Computed values

ordered GaP0.2Sb0.8 (space group P4/mmm) was studied in PBE+D3 (remark: doubtful), where its density of states within about 0.2 eV of the Fermi level equals 0.474 states/eV per atom.
ordered Sn0.5Ge0.5 (space group P6_3mc) was studied in WC, where its transverse speed of sound in a polycrystal equals 2.321 km/s and its elastic Debye temperature equals 249.6 K.
When LaLuO3 (Pnma) is measured, the optical gap is 5.6 eV (at an unstated temperature, on a single crystal). Within HSE06@PBE, lanthanum lutetium oxide (space group P3m1) (ε_biax = -2% in the (0001) plane) is found to have a calculated band gap of 6.03 eV.
Within DFT (PBEsol), BiNa6P (space group P-6m2) (remark: without LO-TO splitting) is found to have a highest zone-center phonon of 215 cm-1.
Within DFT (r2SCAN), SnZn3Hf4O12 (space group Im-3) is found to have a calculated band gap of 4.03 eV.
Hf2MoNbSi4 (space group Pmmm) was studied in PET-OMAD-S (machine-learned potential), where its volume equals 15.9 Å³/atom.
LaCoPdSi2 (space group I-4m2) was studied in PET-OMat-S (machine-learned potential), where its shear modulus (Hill average) equals 61.25 GPa, its Young's modulus (Hill average) equals 155.7 GPa, its elastic constant C11 equals 184.4 GPa, its elastic constant C12 equals 63.53 GPa, its elastic constant C13 equals 88.67 GPa and its elastic constant C33 equals 168.0 GPa.
MoS2Se2V (space group P-6m2) was studied in optB88-vdW, where its density of states within about 0.2 eV of the Fermi level equals 0.390 states/eV per atom, its spin polarisation near the Fermi level equals -48.31 % and its largest spin moment on one atom equals 0.691 μB.
As measured, ZnS (zincblende, F-43m) has a band gap of 3.66 eV (300 K, direct). 18R-zinc sulfide was studied in DFT (PBEsol), where its calculated smallest direct gap equals 2.112 eV.
Cd2MgO6Zn3 (space group C222) was studied in DFT (PBE), where its longest distance from Zn to its first shell of neighbours equals 2.030 Å.
zinc metastannate (space group R32) was studied in DFT (PBEsol), where its hole mass (harmonic mean over directions) equals 1.659 m_e.
S4SnTi (space group P-6m2) was studied in r²SCAN+rVV10, where its volume equals 21.1 Å³/atom.
In the lab, SiC (P63mc) shows a band gap of 3.27 eV (4-layer polytype, optical). 4H-SiC (space group P63mc) was studied in DFT (PBE), where its calculated band gap equals 2.22 eV.
Within DFT (r2SCAN), InSc5N6 (space group P-6m2) is found to have an electron effective mass of 0.63 m_e.
S8Sn2WZr (space group C2/m) was studied in MACE-MPA-0 (machine-learned potential), where its formation energy equals -0.68 eV/atom.
ordered K1.5Na0.5SO4 (space group P-3m1) (at 5 GPa) was studied in DFT (PBEsol), where its electron effective mass equals 0.51 m_e.
SrCaO2 (space group R-3m) was studied in CHGNet 0.3.0 (machine-learned potential), where its lowest optical phonon at the zone centre (negative if imaginary) equals 104.1 cm⁻¹.
ordered SnS0.5Te0.25Se0.25 (space group Pm) was studied in r²SCAN+rVV10, where its hole mass (harmonic mean over directions) equals 0.379 m_e.
Measurements on TaO2 (I41/a) at ambient pressure find a volume of 11.31 Å³/atom (diffraction). Within DFT (PBEsol), TaO2 (space group Fm-3m) (at 6 GPa) is found to have a volume of 10.0 Å³/atom.
Within DFT (PBE), La3Ni4Si4 (space group Immm) (ε_biax = +1% in the (001) plane) is found to have a density of states within about 0.4 eV of the Fermi level of 0.786 states/eV per atom.
Within revTPSS, Ga4SiO8 (space group C2/m) (at 1.5 GPa) is found to have a calculated band gap of 2.81 eV.
CuO4Rb2V (space group Cmc2_1) was studied in DFT (r2SCAN), where its largest spin moment on one atom equals 0.000 μB.
Within HSE06@PBE, ordered AlSe0.5S0.5 (space group P3m1) (ε_biax = +3% in the (0001) plane) is found to have a calculated band gap of 1.77 eV.
ordered BaTi0.5Zr0.5O3 (space group P4/mmm) was studied in PBEsol+U, where its bulk modulus equals 168 GPa.